Computed values

Compound, Space group, System, Theory, Result, experiment
copper gallium selenide (CuGa5Se8), No. 111, -1.2% uniaxial strain along [110], PBEsol, "energy relative to the unstrained cell 0.893 meV/atom; uniaxial stress, positive in tension -0.997 GPa", -
vanadium(IV) oxide(B), No. 12, +2% biaxial strain in the (100) plane, r2SCAN, net magnetic moment 0.33 μB/atom, -
LaScTiBiO6, Pm, at 6 GPa, PBEsol, volume 13.4 Å³/atom, -
lead aluminum niobium oxide (Pb2AlNbO6), No. 123, +1.5% biaxial strain in the (001) plane, LDA, lattice constant a 3.974 Å; lattice constant c 7.650 Å; density 8.665 g/cm³; mean distance to the nearest neighbour 2.071 Å; shortest distance from Al to its first shell of neighbours 1.874 Å; longest distance from Al to its first shell of neighbours 1.987 Å, -
naquite (iron monosilicide), -, +2% biaxial strain in the (111) plane, r2SCAN, calculated smallest direct gap 0.317 eV, "unstrained FeSi (cubic FeSi (B20), P213): smallest direct gap = 0.07 eV (single crystal, 7 K, spectroscopic ellipsometry)"
HfPtS4, P2/m, -1.2% biaxial strain in the (100) plane, r2SCAN+rVV10, volume 20.3 Å³/atom, -
niobium titanium sulfide (NbTiS4), -, "sheet, on the lattice of NbWS4", r2SCAN, work function 6.29 eV, -
CuPt-ordered InAlP2, -, -3.6% biaxial strain in the (0001) plane, PBEsol, calculated band gap 0.80 eV, "Al0.5In0.5P (alloy, F-43m): smallest direct gap = 2.69 eV (film, 5 K)"
sodium gold rhenium oxide (NaAuRe2O8), No. 82, -, HSE06, calculated smallest direct gap 2.582 eV, -
Cr2F5 (dichromium pentafluoride), No. 15, spins ferromagnetic, HSE03, largest spin moment on one atom 3.751 μB, "Cr2F5 (C2/c): ordered moment = 3.59 μB (for Cr, the larger of two sites', assigned to Cr²⁺, at 2 K, by neutron diffraction, on a powder)"
Ba2HfPbO6, P4/mmm, -, PBEsol, bulk modulus 145 GPa, -
hexagonal gallium monophosphide, -, -, LDA, volume 19.7 Å³/atom, GaP (F-43m): volume = 20.24 Å³/atom (diffraction)